First-principles data

According to DFT-PBEsol, SnIn5 in C2/m, no. 12 has an atomic volume of 25.4 Å³ per atom.

At the DFT-PBEsol level, HgCaP in P-62m, no. 189 shows an atomic volume of 21.9 Å³ per atom.

According to SevenNet-0+D3(BJ) (machine-learned potential), ordered GeZr0.5Ti0.5O4 in I-4, no. 82 has an atomic volume of 10.1 Å³ per atom.

According to DFT (LDA), Ga4Ti2Y in I4/mmm, no. 139 has an atomic volume of 16.7 Å³ per atom. Measurements on it find a volume of 17.65 Å³/atom (diffraction).

According to Stillinger-Weber (force field), CdZn2S3 in Cmc21, no. 36 has an atomic volume of 21.3 Å³ per atom.

According to DFT-PBEsol, TiZrN2 in P4/mmm has an atomic volume of 10.7 Å³ per atom.

According to LDA+U, Na4CrSO8 in Amm2 has an atomic volume of 12.2 Å³ per atom.

At the DFT-r2SCAN level, Mg4S3Te in Amm2 shows an atomic volume of 25.2 Å³ per atom.

At the SevenNet-l3i5 (machine-learned potential) level, ordered LiTa0.5Nb0.5O3 in R-3, no. 148 shows an atomic volume of 11.0 Å³ per atom.

According to DFT-PBEsol, Al2Sc3YN6 in Pmm2, no. 25 has an atomic volume of 10.9 Å³ per atom.

According to DFT-PBE, hcp Ni in P63/mmc, no. 194 has an atomic volume of 10.9 Å³ per atom. Experimentally, Ni (Fm-3m) has a volume of 10.94 Å³/atom (diffraction).

At the DFT-PBE level, NaK2Cl3 in P-3m1, no. 164 shows an atomic volume of 29.0 Å³ per atom.

According to PET-MAD-S 1.6 (machine-learned potential), Sn3Si5C4 in Pm has an atomic volume of 16.1 Å³ per atom.

At the MACE-MPA-0 (machine-learned potential) level, Cd3TeSe2 in Cmc21 shows an atomic volume of 32.3 Å³ per atom.

According to PBE+D3, In3P2As in Cm has an atomic volume of 27.1 Å³ per atom.

At the DFT-PBEsol level, ordered In0.5Sc0.25Al0.25N in Cm, no. 8 shows an atomic volume of 13.8 Å³ per atom.